Computed values

crystal; symmetry; case; theory; remark; calculated VBM–CBM gap [eV]; lab value
monoclinic AuCl₃; P2₁/c, no. 14; at p = 4 GPa; TASK; -; 1.49; -
orthorhombic BaO₆PbTi₂; Pmm2, no. 25; -; GGA-PBEsol; -; 1.86; -
monoclinic AgMnNaTe₂; Cm, no. 8; -; GGA-PBEsol; -; 0.58; -
orthorhombic MoS₈W₃; Imm2, no. 44; at p = 2 GPa; HSE; -; 1.37; Mo0.25W0.75S2 (alloy, P63/mmc): optical gap = 1.9 eV (1 layer, reflectance contrast at room temperature)
rhombohedral Al₂As₃In₅Sb₄; R3m, no. 160; in the unit cell of Ga₅Al₂As₃Sb₄; r²SCAN; -; 0.18; -
cubic Hg₃S₄Zn; P4̄3m, no. 215; -; HSE; -; 1.03; -
TaNbAs2; Imm2; +1.2% biaxial strain in the (001) plane; HSE; -; 0.00; -
orthorhombic SiTe; Cmc2₁, no. 36; uniaxial strain ε = +0.75% along [001]; HSE; -; 0.80; unstrained SiTe (amorphous): optical gap = 1.24 eV (mobility edge to mobility edge transition, pump-probe reflectivity)
triclinic C₃H₆N₈; P1̄, no. 2; at p = 1 GPa; rVV10; -; 3.74; -
orthorhombic C₂H₄S₂; Pna2₁, no. 33; at p = 4.5 GPa; r2SCAN+D4; -; 1.73; -
orthorhombic BrCrI₂; Ama2, no. 40; -; r²SCAN; not the ground state; 1.00; -
hexagonal TeZn; P6₄22, no. 181; -; GW (G0W0 from r2SCAN); -; 1.40; TeZn (sphalerite, F-43m): band gap = 2.2 eV
monoclinic Ga₄InLi₂; C2/m, no. 12; -; optB88-vdW; -; 0.00; -
cubic Ac₂FeNaSe₆; Fm3̄m, no. 225; -; HISS; -; 0.00; -
trigonal Ac₂H₂SeTe; P3̄m1, no. 164; -; HSE; -; 2.91; -
rock-salt OZn; Fm3̄m, no. 225; under uniaxial strain of -1.5% in the [111] direction, other dimensions fixed; HSE; -; 2.79; unstrained OZn (P63mc): band gap = 3.4 eV (298 K)
Be2SSe; I-42d; -3% biaxial strain in the (100) plane; r²SCAN; -; 2.96; -
trigonal S₂TaTe₂W; P3m1, no. 156; -3.6% (0001) biaxial strain; r2SCAN+D3(BJ); -; 0.00; -
tetragonal CdPb₄S₄Te; I4/m, no. 87; -; r²SCAN; -; 0.92; -
Ti2Ru4Ni2Al3Si; I4mm; -3% biaxial strain in the (001) plane; GGA-PBEsol; -; 0.00; -
trigonal In₆SSe₅; P3m1, no. 156; -; r2SCAN+D3(BJ); -; 0.85; -
Si3As4; P-43m; -1.5% uniaxial strain along [111]; GLLB-SC; -; 0.80; -
C2H4N2Se2; P21/c; on the lattice of C2H4N2S2; DFT-LDA; -; 1.58; -
monoclinic C₆H₇NS₃; P2₁/m, no. 11; -; HSE06+D3; -; 2.50; -
trigonal InSiTe₃; P3̄1m, no. 162; [112̄0]–[11̄00] shear strain: +4.5%; HSE03; -; 0.71; -
orthorhombic inverse perovskite OSiSr₃; -; +2.4% (001) biaxial strain; HSE; -; 0.87; unstrained OSiSr3 (Pnma): band gap = 0.84 eV (powder, diffuse reflectance)
rhombohedral As₃B₇Sb₄; R3, no. 146; -; DFT-LDA; -; 0.94; -
rhombohedral AuCs₃K₂Sb₂; R3̄m, no. 166; -; vdW-DF2; -; 0.85; -
Sc4C2SbAs; P-6m2; -; GGA-PBEsol; -; 0.00; -
tetragonal MgTiZn; P4/nmm, no. 129; in the unit cell of MgHfZn; TM; -; 0.00; -
hexagonal AlRu₃SnY; P6₃/mmc, no. 194; -; r²SCAN; -; 0.00; -
trigonal As₂Te; P3̄m1, no. 164; at p = 1.5 GPa; DFT-LDA; -; 0.00; -